{"compound": "GeSbSn2", "space_group": "#8", "method": "DFT-PBEsol", "ΔHf [eV/atom]": 0.0}
{"compound": "bismuth oxide", "space_group": "#227", "system": "+1% (111) biaxial strain", "method": "r²SCAN+D3(BJ)", "volume [A^3/atom]": 18, "expt.": "unstrained Bi2O3 (P-421c): volume = 16.88 Å³/atom (diffraction)"}
{"compound": "Si4TaTi2Zr", "space_group": "#25", "method": "PET-MAD-S 1.6 (machine-learned potential)", "min. optical phonon freq. at Γ (imag. as negative) [1/cm]": -53.59}
{"compound": "AsCuO2", "space_group": "#11", "system": "under 4 GPa pressure", "method": "DFT-PBE", "volume [A^3/atom]": 12}
{"compound": "β-bismuth monoiodide", "space_group": "#12", "method": "DFT (LDA)", "computed electronic band gap [eV]": 0.6, "expt.": "band gap = 0.14 eV (ARPES on cleaved)"}
{"compound": "ordered Ge0.25Si0.75O2", "space_group": "#12", "method": "DFT (r2SCAN)", "total (electronic + ionic) dielectric constant": 11}
{"compound": "Al3Au3Hf2", "space_group": "#38", "method": "DFT-PBEsol", "DOS within ~0.2 eV of EF [states/eV per atom]": 0.462}
{"compound": "RuAl2", "space_group": "Fddd", "system": "-1% uniaxial strain along [100]", "method": "DFT-PBEsol", "remark": "without LO-TO splitting", "ω_max(Γ) [1/cm]": 474}
{"compound": "AlHfLuO5", "space_group": "#38", "system": "under 6 GPa pressure", "method": "AM05", "volume [A^3/atom]": 13}
{"compound": "ScGaP2O8", "space_group": "P-4", "system": "+2% biaxial strain in the (001) plane", "method": "DFT-PBEsol", "volume [A^3/atom]": 18}
{"compound": "CHf2N3Zr2", "space_group": "#160", "system": "under uniaxial strain of +3% in the [0001] direction", "method": "DFT-PBEsol", "volume [A^3/atom]": 12}
{"compound": "MoS4Ti", "space_group": "#10", "method": "GFN1-xTB (tight binding)", "remark": "doubtful: it relaxed to a cell whose proportions differ from the given one's by over 8%", "incompressibility [GPa]": 41}